First-principles data

Be1 S1 Se1 Te1 Zn2 (#5) by PET-OMAD-S (machine-learned potential) => V/N 21 Å³/atom
Al3 Rh2 Ru1 (#123) by PET-OMAD-S (machine-learned potential) => V/N 13 Å³/atom
GaBr (gallium(I) bromide) (#63) by HSE06+D3(BJ) => V/N 28 Å³/atom
Ga1 Ge1 Ru1 (#216) by r2SCAN+rVV10 => V/N 17 Å³/atom
Cl3 F1 Rb1 Sb1 (#1) by AM05 => V/N 32 Å³/atom
N4 Sc1 Zr3 (#65) by DFT-LDA => V/N 11 Å³/atom
GeS2 (Ibam) by DFT-LDA => V/N 24 Å³/atom [measured: GeS2 (I-42d): volume 22.88 Å³/atom (diffraction)]
Hf3TiPd2 (P4mm) by HSE06 hybrid DFT => V/N 19 Å³/atom
Hf₂InC (hafnium indium carbide) (#160) by DFT-LDA => V/N 17 Å³/atom
VRu2Si (Fm-3m), at 5 GPa by DFT-LDA (remark: not the ground state) => V/N 12 Å³/atom
Nb3Au (Pm-3n) by HSE06 hybrid DFT => V/N 18 Å³/atom [measured: volume 17.73 Å³/atom (diffraction)]
Br6 Cs1 In1 Sr1 (#149) by PET-MAD-S 1.6 (machine-learned potential) => V/N 43 Å³/atom